Computed values

| Formula | Space group | System | measured | Theory | Remark | Result |
|---|---|---|---|---|---|---|
| Ti2SiGe | C2/m | - | - | r²SCAN | - | formation energy -0.50 eV atom⁻¹ |
| BN | P6̄m2, no. 187 | free-standing 2D crystal, 1 monolayer | - | LDA | - | E_vac − E_VBM 6.15 eV |
| CoCuSi4 | R-3m | (11-20) surface, 7.8 Å film | - | GGA-PBEsol | doubtful: it includes the strain energy of another functional's geometry | E_surf 1.45 J/m² |
| wurtzite GaN | P63mc | (10-10) surface, 5.6 Å film | electron affinity 4.06 eV ((10-10) face, scanning tunnelling spectroscopy in vacuum) | GGA-PBE | - | conduction band minimum below the vacuum level 3.91 eV |